Y2InN3 in P-3m1, trigonal | PET-OMat-S (machine-learned potential) | isotropic shear modulus μ (Hill approximation) 97.42 GPa | isotropic Young's modulus in the Voigt–Reuss–Hill (VRH) scheme 240.6 GPa | single-crystal elastic constant C11 294.7 GPa | single-crystal elastic constant C12 86.58 GPa | single-crystal elastic constant C13 75.65 GPa | single-crystal elastic constant C33 296.1 GPa
LuFe2B2C in I4/mmm, tetragonal | PET-OMat-S (machine-learned potential) | isotropic shear modulus μ (Hill approximation) 83.18 GPa | isotropic Young's modulus in the Voigt–Reuss–Hill (VRH) scheme 215.6 GPa | single-crystal elastic constant C11 268.1 GPa | single-crystal elastic constant C12 160.7 GPa | single-crystal elastic constant C13 86.77 GPa | single-crystal elastic constant C33 380.9 GPa
TaNbSb2 in Imm2, orthorhombic | PET-MAD-S 1.6+D3(BJ) (machine-learned potential) | isotropic shear modulus μ (Hill approximation) 55.83 GPa | isotropic Young's modulus in the Voigt–Reuss–Hill (VRH) scheme 145.5 GPa | ν_VRH 0.303 | isotropic aggregate VP 4.392 km/s | transverse elastic wave velocity in the polycrystal 2.335 km/s | Debye temperature derived from elastic moduli 281.7 K
TiTaW2 in P4/mmm | EAM (force field) | isotropic shear modulus μ (Hill approximation) 100.8 GPa | isotropic Young's modulus in the Voigt–Reuss–Hill (VRH) scheme 262.1 GPa | single-crystal elastic constant C11 366.4 GPa | single-crystal elastic constant C12 119.6 GPa | single-crystal elastic constant C13 168.1 GPa | single-crystal elastic constant C33 322.7 GPa
Hg2ZnS2Se in Imm2 | Stillinger-Weber (force field) | isotropic shear modulus μ (Hill approximation) 26.46 GPa | isotropic Young's modulus in the Voigt–Reuss–Hill (VRH) scheme 70.45 GPa
Ti5CoAl10 in P4mm | PET-OMat-S (machine-learned potential) | isotropic shear modulus μ (Hill approximation) 71.84 GPa | isotropic Young's modulus in the Voigt–Reuss–Hill (VRH) scheme 177.2 GPa | single-crystal elastic constant C11 180.7 GPa | single-crystal elastic constant C12 76.52 GPa | single-crystal elastic constant C13 72.78 GPa | single-crystal elastic constant C33 189.9 GPa
Sn2CdSe3 in P-3m1, trigonal | PET-OMAD-S (machine-learned potential) | isotropic shear modulus μ (Hill approximation) 20.22 GPa | isotropic Young's modulus in the Voigt–Reuss–Hill (VRH) scheme 54.13 GPa | single-crystal elastic constant C11 80.48 GPa | single-crystal elastic constant C12 40.17 GPa | single-crystal elastic constant C13 46.92 GPa | single-crystal elastic constant C33 74.90 GPa
2H-GaSb | PBE (remark: doubtful) | isotropic shear modulus μ (Hill approximation) 26.88 GPa | isotropic Young's modulus in the Voigt–Reuss–Hill (VRH) scheme 67.29 GPa | single-crystal elastic constant C11 82.94 GPa | single-crystal elastic constant C12 32.95 GPa | single-crystal elastic constant C13 18.22 GPa | single-crystal elastic constant C33 101.8 GPa; vs experiment: GaSb (zincblende, F-43m): shear modulus 35.4 GPa (isotropic polycrystal average), Young's modulus 88 GPa (isotropic polycrystal average)
Cs2S in Fm-3m, cubic | PBE | isotropic shear modulus μ (Hill approximation) 5.57 GPa | isotropic Young's modulus in the Voigt–Reuss–Hill (VRH) scheme 14.69 GPa | single-crystal elastic constant C11 25.34 GPa | single-crystal elastic constant C12 7.57 GPa | single-crystal elastic constant C44 4.04 GPa
Al5P2As3 in R3m, rhombohedral | SevenNet-l3i5+D3(BJ) (machine-learned potential) | isotropic shear modulus μ (Hill approximation) 34.51 GPa | isotropic Young's modulus in the Voigt–Reuss–Hill (VRH) scheme 91.21 GPa | single-crystal elastic constant C11 143.2 GPa | single-crystal elastic constant C12 64.73 GPa | single-crystal elastic constant C13 51.14 GPa | single-crystal elastic constant C33 146.2 GPa
Fe2Ru2Ni in I4mm | PET-OMat-S (machine-learned potential) | isotropic shear modulus μ (Hill approximation) 62.92 GPa | isotropic Young's modulus in the Voigt–Reuss–Hill (VRH) scheme 163.3 GPa | single-crystal elastic constant C11 275.9 GPa | single-crystal elastic constant C12 32.04 GPa | single-crystal elastic constant C13 114.6 GPa | single-crystal elastic constant C33 149.1 GPa
wurtzite CdS | MACE-MPA-0+D3(BJ) (machine-learned potential) | isotropic shear modulus μ (Hill approximation) 11.34 GPa | isotropic Young's modulus in the Voigt–Reuss–Hill (VRH) scheme 31.85 GPa | single-crystal elastic constant C11 71.04 GPa | single-crystal elastic constant C12 53.88 GPa | single-crystal elastic constant C13 40.72 GPa | single-crystal elastic constant C33 88.53 GPa; vs experiment: shear modulus 15 GPa, Young's modulus 42 GPa, C11 84.2 GPa (hexagonal (6mm), single crystal), C12 53.2 GPa (hexagonal, single crystal, constant electric field), C13 47.9 GPa, C33 91.83 GPa (B4 (α-ZnS type), 300 K)
Sr2AlFeO6 in P4/mmm, tetragonal | PET-OMat-S (machine-learned potential) | isotropic shear modulus μ (Hill approximation) 80.87 GPa | isotropic Young's modulus in the Voigt–Reuss–Hill (VRH) scheme 199.5 GPa | single-crystal elastic constant C11 229.5 GPa | single-crystal elastic constant C12 72.69 GPa | single-crystal elastic constant C13 75.74 GPa | single-crystal elastic constant C33 216.5 GPa
SrAl2Te4 in I422, tetragonal | PET-OMat-S (machine-learned potential) | isotropic shear modulus μ (Hill approximation) 13.54 GPa | isotropic Young's modulus in the Voigt–Reuss–Hill (VRH) scheme 33.88 GPa | single-crystal elastic constant C11 30.72 GPa | single-crystal elastic constant C12 18.18 GPa | single-crystal elastic constant C13 12.51 GPa | single-crystal elastic constant C33 61.68 GPa
Ga5P3As2 in R3m, rhombohedral | SevenNet-l3i5 (machine-learned potential) | isotropic shear modulus μ (Hill approximation) 35.24 GPa | isotropic Young's modulus in the Voigt–Reuss–Hill (VRH) scheme 89.72 GPa | single-crystal elastic constant C11 121.3 GPa | single-crystal elastic constant C12 44.98 GPa | single-crystal elastic constant C13 34.09 GPa | single-crystal elastic constant C33 124.2 GPa
PbFCl-type LaOI in P4/nmm | PBEsol+SOC (remark: doubtful: it relaxed to a cell whose proportions differ from the given one's by over 8%) | isotropic shear modulus μ (Hill approximation) 18.09 GPa | isotropic Young's modulus in the Voigt–Reuss–Hill (VRH) scheme 43.08 GPa | single-crystal elastic constant C11 103.3 GPa | single-crystal elastic constant C12 21.90 GPa | single-crystal elastic constant C13 9.70 GPa | single-crystal elastic constant C33 13.08 GPa
HfNb2TiO8 in Pm | SevenNet-0 (machine-learned potential) | isotropic shear modulus μ (Hill approximation) 66.94 GPa | isotropic Young's modulus in the Voigt–Reuss–Hill (VRH) scheme 180.6 GPa | ν_VRH 0.349 | isotropic aggregate VP 6.815 km/s | transverse elastic wave velocity in the polycrystal 3.285 km/s | Debye temperature derived from elastic moduli 479.5 K
Ga4AlAs5 in R3m, rhombohedral | GFN1-xTB (tight binding) | isotropic shear modulus μ (Hill approximation) 29.20 GPa | isotropic Young's modulus in the Voigt–Reuss–Hill (VRH) scheme 74.71 GPa | ν_VRH 0.280 | hardness (Vickers, empirical estimate) 4.409 GPa | isotropic aggregate VP 4.460 km/s | transverse elastic wave velocity in the polycrystal 2.467 km/s
InGaS3 in Cm, monoclinic | PET-MAD-S 1.6 (machine-learned potential) (remark: doubtful: it relaxed to a cell whose proportions differ from the given one's by over 8%) | isotropic shear modulus μ (Hill approximation) 22.07 GPa | isotropic Young's modulus in the Voigt–Reuss–Hill (VRH) scheme 57.17 GPa | ν_VRH 0.295 | isotropic aggregate VP 4.215 km/s | transverse elastic wave velocity in the polycrystal 2.273 km/s | Debye temperature derived from elastic moduli 270.3 K
OsTeSe in Pmn21, on the lattice of FeTeSe | MACE-MPA-0 (machine-learned potential) | isotropic shear modulus μ (Hill approximation) 80.10 GPa | isotropic Young's modulus in the Voigt–Reuss–Hill (VRH) scheme 218.8 GPa | ν_VRH 0.366 | isotropic aggregate VP 5.676 km/s | transverse elastic wave velocity in the polycrystal 2.609 km/s | Debye temperature derived from elastic moduli 329.9 K
Cu2Se in Fm-3m, cubic, at the lattice parameters of Cu2S | PBE | isotropic shear modulus μ (Hill approximation) 6.52 GPa | isotropic Young's modulus in the Voigt–Reuss–Hill (VRH) scheme 19.28 GPa | single-crystal elastic constant C11 156.8 GPa | single-crystal elastic constant C12 153.2 GPa | single-crystal elastic constant C44 14.15 GPa
Ni3Cu4 in C2/m | MEAM (force field) | isotropic shear modulus μ (Hill approximation) 67.69 GPa | isotropic Young's modulus in the Voigt–Reuss–Hill (VRH) scheme 178.2 GPa | ν_VRH 0.316 | isotropic aggregate VP 5.308 km/s | transverse elastic wave velocity in the polycrystal 2.751 km/s | Debye temperature derived from elastic moduli 407.2 K
PtAgCu2 in R-3m, rhombohedral | PET-OMAD-S (machine-learned potential) | isotropic shear modulus μ (Hill approximation) 56.78 GPa | isotropic Young's modulus in the Voigt–Reuss–Hill (VRH) scheme 152.6 GPa | single-crystal elastic constant C11 268.8 GPa | single-crystal elastic constant C12 125.1 GPa | single-crystal elastic constant C13 107.8 GPa | single-crystal elastic constant C33 251.0 GPa
KYS2 in R-3m, rhombohedral | PBE | isotropic shear modulus μ (Hill approximation) 27.84 GPa | isotropic Young's modulus in the Voigt–Reuss–Hill (VRH) scheme 68.74 GPa | single-crystal elastic constant C11 90.66 GPa | single-crystal elastic constant C12 24.35 GPa | single-crystal elastic constant C13 22.32 GPa
ZrMoN2 in P-3m1, trigonal | PET-OMat-S (machine-learned potential) | isotropic shear modulus μ (Hill approximation) 147.2 GPa | isotropic Young's modulus in the Voigt–Reuss–Hill (VRH) scheme 371.3 GPa | single-crystal elastic constant C11 393.3 GPa | single-crystal elastic constant C12 121.0 GPa | single-crystal elastic constant C13 213.0 GPa | single-crystal elastic constant C33 514.2 GPa
CoRhAl2 in P4/mmm, tetragonal | PET-OMat-S (machine-learned potential) | isotropic shear modulus μ (Hill approximation) 97.53 GPa | isotropic Young's modulus in the Voigt–Reuss–Hill (VRH) scheme 247.9 GPa | single-crystal elastic constant C11 270.6 GPa | single-crystal elastic constant C12 139.9 GPa | single-crystal elastic constant C13 127.1 GPa | single-crystal elastic constant C33 293.7 GPa
CsCdBr3 in Pm-3m, on the lattice of CsPbBr3 | MACE-MPA-0 (machine-learned potential) | isotropic shear modulus μ (Hill approximation) 3.32 GPa | isotropic Young's modulus in the Voigt–Reuss–Hill (VRH) scheme 8.94 GPa | single-crystal elastic constant C11 10.69 GPa | single-crystal elastic constant C12 9.34 GPa | single-crystal elastic constant C44 8.10 GPa | ν_VRH 0.348; vs experiment: unstrained CsCdBr3 (P63/mmc): shear modulus 7.7 GPa (G66, approximate)
TaW2Mo in C2/m, monoclinic, C2/m ordering, 67% unlike pairs | PET-OMat-S (machine-learned potential) | isotropic shear modulus μ (Hill approximation) 100.3 GPa | isotropic Young's modulus in the Voigt–Reuss–Hill (VRH) scheme 266.4 GPa | maximum zone-centre vibrational frequency of the computational cell 241.5 1/cm | relative energy vs. the C2/m ordering with 44% heteroatomic pairs -7.776 meV atom⁻¹ | ν_VRH 0.328 | isotropic aggregate VP 4.916 km/s
wurtzite InN in P63mc | PBE (remark: doubtful) | isotropic shear modulus μ (Hill approximation) 52.29 GPa | isotropic Young's modulus in the Voigt–Reuss–Hill (VRH) scheme 137.6 GPa | single-crystal elastic constant C11 200.8 GPa | single-crystal elastic constant C12 97.15 GPa | single-crystal elastic constant C13 77.77 GPa | single-crystal elastic constant C33 210.4 GPa; vs experiment: C12 104 GPa (298 K); InN (P63mc): C11 225 GPa (film, grazing-incidence inelastic x-ray scattering), C13 108 GPa (film, grazing-incidence inelastic x-ray scattering), C33 265 GPa (film, grazing-incidence inelastic x-ray scattering)
Hf3Si3N8 in R-3m | PET-OMat-S (machine-learned potential) | isotropic shear modulus μ (Hill approximation) 134.3 GPa | isotropic Young's modulus in the Voigt–Reuss–Hill (VRH) scheme 337.4 GPa | single-crystal elastic constant C11 416.9 GPa | single-crystal elastic constant C12 141.2 GPa | single-crystal elastic constant C13 122.1 GPa | single-crystal elastic constant C33 471.4 GPa
InSb | LDA | isotropic shear modulus μ (Hill approximation) 21.62 GPa | isotropic Young's modulus in the Voigt–Reuss–Hill (VRH) scheme 56.23 GPa | single-crystal elastic constant C11 65.88 GPa | single-crystal elastic constant C12 37.47 GPa | single-crystal elastic constant C44 28.66 GPa | ν_VRH 0.300; vs experiment: shear modulus 22.1 GPa (isotropic average of measured elastic constants), Young's modulus 61.9 GPa (zincblende, isotropic polycrystal average), C11 65.9 GPa (zincblende), C12 36.5 GPa (300 K), C44 30.2 GPa (ZnS type, single crystal, adiabatic), Poisson's ratio 0.27 (sphalerite)
Ba2Sc2CAs2 in P-6m2 | SevenNet-l3i5 (machine-learned potential) | isotropic shear modulus μ (Hill approximation) 17.90 GPa | isotropic Young's modulus in the Voigt–Reuss–Hill (VRH) scheme 48.39 GPa | single-crystal elastic constant C11 71.87 GPa | single-crystal elastic constant C12 49.55 GPa | single-crystal elastic constant C13 31.99 GPa | single-crystal elastic constant C33 123.3 GPa